Simulation summary

RPBE gives a sheet of Sn2ZrPtS8 (remark: doubtful: it includes the strain energy of another functional's geometry) a formation energy of -0.6 eV per atom.
DFT (PBE) predicts that CsZnBP2O8 [P-1] (remark: doubtful: it includes the strain energy of another functional's geometry) has a formation energy of -2.2 eV per atom.
rVV10 gives GaTi2 [P6_3/mmc, No. 194] (remark: doubtful: it includes the strain energy of another functional's geometry) a formation energy of -0.4 eV per atom. Measurements on it find a formation enthalpy of -117 kJ/mol (powder, 298 K, direct synthesis calorimetry).
DFT (PBE) predicts that ordered Ba0.5Sr0.5TiO3 [P4/mmm, No. 123] (remark: doubtful: it includes the strain energy of another functional's geometry) has a formation energy of -3.1 eV per atom.
MACE-MPA-0 (machine-learned potential) predicts that MgCdO2 [Pm] has a formation energy of -1.9 eV per atom.
PET-OMat-S (machine-learned potential) gives a sheet of BiSbSTe2 [R3m] (1 layer) (remark: doubtful: it includes the strain energy of another functional's geometry) a formation energy of -0.2 eV per atom.
PBE+D3(BJ) gives a freestanding sheet of SnHfS2Se2 [Pm, No. 6] (1 layer thick) a formation energy of -0.8 eV per atom.
DFT (PBEsol) predicts that RuRh3Ni2 [C2/m] has a formation energy of 0.1 eV per atom.